Calculated properties

* In3CuPtMg [C2]: DFT-PBE volume 20.0 Å³/atom
* HoVO4 [I41/amd]: DFT-r2SCAN volume 13.1 Å³/atom; vs measured: volume 12.98 Å³/atom (diffraction)
* CuLi7F9 [P1]: DFT-r2SCAN volume 9.0 Å³/atom
* YScGe [Pnma]: DFT-r2SCAN volume 23.2 Å³/atom